Simulation summary

| Crystal | Symmetry | System | Method | Remark | Result | experiment |
|---|---|---|---|---|---|---|
| TiIrPt | P63/mmc | - | DFT (PBEsol) | - | density of states within about 0.2 eV of the Fermi level 0.599 states/eV per atom; shear modulus (Hill average) 101.8 GPa; Young's modulus (Hill average) 270.9 GPa; elastic constant C11 437.4 GPa; elastic constant C12 238.9 GPa; elastic constant C13 135.7 GPa | - |
| BaCaAu2Bi2 | P-3m1 | on the lattice of BaCaAu2Sb2 | r2SCAN meta-GGA | - | density of states within about 0.2 eV of the Fermi level 0.077 states/eV per atom | - |
| CaAl | Cmcm | on the lattice of SrAl | MS1 | doubtful: it relaxed to a cell whose proportions differ from the given one's by over 8% | density of states within about 0.2 eV of the Fermi level 0.543 states/eV per atom; mean Fermi velocity 5.681 10⁵ m/s | - |
| PtAg3 | Pm-3m | at 4 GPa | DFT-LDA | doubtful | density of states within about 0.2 eV of the Fermi level 0.305 states/eV per atom | - |
| BaMn2Sb2 | I4/mmm | +3% strain applied along the [100] axis | MS-B86bl | not the ground state | density of states within about 0.2 eV of the Fermi level 0.719 states/eV per atom; spin polarisation near the Fermi level -35.65 %; largest spin moment on one atom 3.768 μB | unstrained BaMn2Sb2 (tetragonal ThCr2Si2-type, I4/mmm): ordered moment 3.83 μB (single crystal, for Mn, 6 K, single-crystal neutron diffraction) |
| Ti2Ag | I4/mmm | - | vdW-DF-cx | - | density of states within about 0.2 eV of the Fermi level 0.623 states/eV per atom; mean Fermi velocity 3.508 10⁵ m/s; Drude plasma energy (mean over directions) 3.916 eV; Drude plasma energy (in the basal plane) 3.560 eV; Drude plasma energy (along c) 4.544 eV; resistivity times mean free path, ρλ (mean over directions) 14.35 10⁻¹⁶ Ω m² | - |
| V6RuMo | P4/mmm | - | LDA (VWN) | - | density of states within about 0.2 eV of the Fermi level 0.962 states/eV per atom | - |
| Sn2GeSi | P3m1 | (11-20)-plane biaxial strain: -0.75% | DFT-LDA | - | density of states within about 0.2 eV of the Fermi level 0.250 states/eV per atom; mean Fermi velocity 4.314 10⁵ m/s | - |
| AgSnF6 | P-1 | - | PBEsol+D3(BJ) | - | density of states within about 0.2 eV of the Fermi level 0.647 states/eV per atom | - |
| CdI2-type zirconium ditelluride | - | +1% strain applied along the [11-20] axis | HSEsol | - | density of states within about 0.2 eV of the Fermi level 0.142 states/eV per atom | - |
| hcp Fe | P63/mmc | +2.25% shear strain between [0001] and [1-100] | vdW-DF2 | - | density of states within about 0.2 eV of the Fermi level 1.439 states/eV per atom; mean Fermi velocity 3.296 10⁵ m/s; energy relative to the unstrained cell 2.357 meV/atom; shear stress 3.071 GPa | - |
| Ti2V3C4 | C2/m | 4 GPa | HISS | - | density of states within about 0.2 eV of the Fermi level 0.279 states/eV per atom | - |
| Mg3Pt2Au | P4/mmm | - | DFT (PBEsol) | - | density of states within about 0.2 eV of the Fermi level 0.251 states/eV per atom; shear modulus (Hill average) 52.24 GPa; Young's modulus (Hill average) 136.7 GPa; elastic constant C11 180.6 GPa; elastic constant C12 79.59 GPa; elastic constant C13 101.7 GPa | - |
| NiPt | R-3m | (10-10)-plane biaxial strain: +2.25% | rev-vdW-DF2 | - | density of states within about 0.2 eV of the Fermi level 1.553 states/eV per atom; mean Fermi velocity 3.163 10⁵ m/s; spin polarisation near the Fermi level -66.62 %; largest spin moment on one atom 0.766 μB | unstrained Ni0.5Pt0.5 (alloy, Fm-3m): ordered moment 0.28 μB (for Ni, magnetic diffuse neutron scattering) |
| TaNi6In | P-6m2 | - | DFT (PBEsol) | - | density of states within about 0.2 eV of the Fermi level 0.436 states/eV per atom; shear modulus (Hill average) 80.37 GPa; Young's modulus (Hill average) 214.3 GPa; elastic constant C11 335.4 GPa; elastic constant C12 164.8 GPa; elastic constant C13 136.3 GPa | - |
| Zr4Si2CN | P-3m1 | (0001)-plane biaxial strain: -2.25% | DFT (PBEsol) | - | density of states within about 0.2 eV of the Fermi level 0.337 states/eV per atom; energy relative to the unstrained cell 13.53 meV/atom; mean in-plane stress, positive in tension -6.428 GPa | - |
| Y2S | P63mc | - | r2SCAN meta-GGA | - | density of states within about 0.2 eV of the Fermi level 0.818 states/eV per atom; Drude plasma energy (mean over directions) 2.040 eV; Drude plasma energy (in the basal plane) 1.917 eV; Drude plasma energy (along c) 2.268 eV; resistivity times mean free path, ρλ (mean over directions) 28.08 10⁻¹⁶ Ω m²; resistivity times mean free path, ρλ (in the basal plane) 30.86 10⁻¹⁶ Ω m² | - |
| MgHfRuPt | F-43m | - | DFT-LDA | - | density of states within about 0.2 eV of the Fermi level 0.149 states/eV per atom | - |
| Zr5TiSi4 | P4/m | - | HISS | - | density of states within about 0.2 eV of the Fermi level 0.570 states/eV per atom | - |
| Ca2AgSn | P4/mmm | - | r2SCAN meta-GGA | - | density of states within about 0.2 eV of the Fermi level 0.413 states/eV per atom; Drude plasma energy (mean over directions) 5.471 eV; Drude plasma energy (in the basal plane) 6.272 eV; Drude plasma energy (along c) 3.337 eV; resistivity times mean free path, ρλ (mean over directions) 15.09 10⁻¹⁶ Ω m²; resistivity times mean free path, ρλ (in the basal plane) 11.43 10⁻¹⁶ Ω m² | - |
| SrIrZn2 | R3m | under biaxial strain of -4.5% in the (0001) plane, other dimensions fixed | SCAN | - | density of states within about 0.2 eV of the Fermi level 0.421 states/eV per atom; mean Fermi velocity 4.107 10⁵ m/s | - |
| NiAs-type titanium monoselenide | P63/mmc | (11-20)-plane biaxial strain: +2% | vdW-DF3-opt1 | - | density of states within about 0.2 eV of the Fermi level 0.553 states/eV per atom; energy relative to the unstrained cell 9.359 meV/atom; mean in-plane stress, positive in tension 4.630 GPa | - |
| TiNb2TaC4 | Pmmm | - | r²SCAN+D3(BJ)-ATM | - | density of states within about 0.2 eV of the Fermi level 0.334 states/eV per atom | - |
| Mg3Sc4Zr | P4/mmm | - | r²SCAN+rVV10+SOC | - | density of states within about 0.2 eV of the Fermi level 0.985 states/eV per atom | - |
| ZrRhNiCu | Pmmm | +1.5% strain applied along the [001] axis | HSE06 hybrid DFT | - | density of states within about 0.2 eV of the Fermi level 0.180 states/eV per atom; mean Fermi velocity 4.412 10⁵ m/s; energy relative to the unstrained cell 1.841 meV/atom; uniaxial stress, positive in tension 2.658 GPa | - |
| CaTaP2 | R-3m | - | r²SCAN+SOC | - | density of states within about 0.2 eV of the Fermi level 0.499 states/eV per atom; mean Fermi velocity 4.525 10⁵ m/s | - |
| Ti2NbAl3 | Cmmm | - | r2SCAN meta-GGA | - | density of states within about 0.2 eV of the Fermi level 0.613 states/eV per atom; Drude plasma energy (mean over directions) 4.851 eV; resistivity times mean free path, ρλ (mean over directions) 10.86 10⁻¹⁶ Ω m² | - |
| Ti2Co | I4/mcm | - | HSE06 hybrid DFT | - | density of states within about 0.2 eV of the Fermi level 0.727 states/eV per atom | - |
| HfZr3Au2 | P4mm | - | HSE06 hybrid DFT | - | density of states within about 0.2 eV of the Fermi level 0.314 states/eV per atom | - |
| AuCu5 | P-62m | - | r²SCAN+SOC | - | density of states within about 0.2 eV of the Fermi level 0.302 states/eV per atom | - |
| ZnV2Te4 | C2/m | - | r2SCAN meta-GGA | - | density of states within about 0.2 eV of the Fermi level 0.242 states/eV per atom; spin polarisation near the Fermi level 82.51 %; largest spin moment on one atom 2.206 μB | - |
| Hf2Ru | P-3m1 | - | HSE06 hybrid DFT | - | density of states within about 0.2 eV of the Fermi level 0.976 states/eV per atom | - |